Computed values

When Au4PbSiP2Bi2 (Amm2) is calculated with DFT (PBEsol), the calculated electronic band gap is 0.00 eV.
When ordered Mg0.5Zn0.5O (P-4m2) (biaxially strained by +2.4% in the (001) plane) is calculated with DFT (PBE), the effective mass of electrons is 0.26 mₑ.
When monoclinic BiBaO3 (C2/m) (biaxially strained by +1.2% in the (010) plane) is calculated with DFT (PBEsol), the average volume per atom is 16.6 Å³ per atom. When unstrained BiBaO3 (C2/m) is measured, the volume is 16.35 Å³/atom (diffraction).
We ran DFT-LDA on BiSbTe3 (R3m) and found that its C44 is 36.52 GPa.
When a freestanding sheet of ordered W0.5Mo0.5Te2 (uniaxial ε = +1.5% along the shortest lattice translation) is calculated with HSE03, the IP is 5.05 eV.
When ZnCdSeTe (P3m1) (uniaxial strain ε = +2.4% along [11-20]) is calculated with PET-OMAD-S (machine-learned potential), the lowest zone-center optical phonon frequency (negative if imaginary) is 35.18 cm⁻¹.
When ordered Ga0.5Al0.5As (P3m1) (biaxially strained by +2% in the (0001) plane) is calculated with DFT (PBEsol), the lattice strain perpendicular to the (0001) planes is -0.875 %.
When Ag4Na4Se2TeS (I4mm) (uniaxial strain ε = +1.6% along [100]) is calculated with MACE-MPA-0 (machine-learned potential), the average volume per atom is 22.9 Å³ per atom.
When HfAl2SnO6 (R3) is calculated with DFT (PBEsol), the crystal density is 7.010 g/cm^3, the avg. NN distance rNN is 1.962 angstrom, the a is 5.228 angstrom, the lattice parameter c is 13.42 angstrom and the average distance from the Hf site to its 6 nearest neighbors is 2.106 angstrom.
We ran SevenNet-l3i5 (machine-learned potential) on K2O6BrCl (Cm) (remark: without LO-TO splitting) and found that its highest optical phonon frequency at Γ is 882 cm⁻¹.
We ran DFT (PBE) on TaCrS4 (P-6m2) (biaxially strained by +4.5% in the (0001) plane) and found that its electronic density of states near the Fermi level (within about 0.2 eV) is 0.592 states/eV per atom.
When ordered Si0.125Ge0.875 (P-43m) (biaxially strained by +0.8% in the (111) plane) is calculated with HSE06 hybrid DFT (remark: doubtful: the step to a band edge, which was taken from another method's bands, may not hold here), the calculated electronic band gap is 0.60 eV.
When Ru3GdSi2 (P6/mmm) is calculated with MACE-MPA-0 (machine-learned potential), the C44 is 77.43 GPa, the Poisson's ratio from the Hill-averaged bulk and shear moduli is 0.342, the polycrystalline P-wave velocity is 5.425 km s⁻¹, the transverse elastic wave velocity in the polycrystal is 2.658 km s⁻¹ and the Debye temperature (elastic) is 349.4 K.
We ran DFT (PBEsol) on Fe4TaCa (F-43m) (+3% biaxial (001) strain at constant perpendicular cell length) (remark: doubtful) and found that its E_strained − E_unstrained is 22.66 meV atom⁻¹.
We ran r2SCAN meta-GGA on ordered In0.75Ga0.25As (R3m) and found that its average volume per atom is 27.1 Å³ per atom.
We ran DFT (PBE) on ZnS (P3m1) (-3.6% uniaxial strain along [0001], other dimensions held) and found that its calculated Eg^dir is 2.267 eV. In experiments on unstrained ZnS (sphalerite, F-43m), the band gap is 3.6 eV (at Γ).
When TiSi2O6 (C222) is calculated with DFT (PBEsol), the average volume per atom is 15.7 Å³ per atom.
When ordered Mg0.4Zn0.6O (Imm2) (biaxially strained by -1% in the (010) plane) is calculated with rigid-ion Morse (force field), the E_strained − E_unstrained is 1.495 meV atom⁻¹ and the average in-plane stress (tensile positive) is -2.002 GPa.
We ran WC on MnGeS2 (C2/m) and found that its magnetization M is 0.00 Bohr magnetons per atom.
When a freestanding sheet of ordered ReSe1.5S0.5 (constrained to the Ta2Se3S lattice) is calculated with MS2, the magnetization M is 0.06 Bohr magnetons per atom.
When NbSrO3 (P4/mbm) (uniaxial strain ε = +1.6% along [001]) is calculated with LDA (VWN), the electronic density of states near the Fermi level (within about 0.2 eV) is 0.252 states/eV per atom.
We ran DFT-LDA on GaSc2YN4 (P4/mmm) (constrained to the YSc2InN4 lattice) and found that its K0 is 153 GPa.
We ran PET-OMAD-S (machine-learned potential) on VTi4C5 (R-3m) and found that its lowest zone-center optical phonon frequency (negative if imaginary) is 139.8 cm⁻¹.
We ran r2SCAN meta-GGA on half-Heusler BiNiSc (F-43m) and found that its crystal density is 8.647 g/cm^3, its avg. NN distance rNN is 2.692 angstrom, its a is 6.216 angstrom and its average distance from the Bi site to its 4 nearest neighbors is 2.692 angstrom. Measurements on BiNiSc (F-43m) find a = 6.182 Å (powder XRD).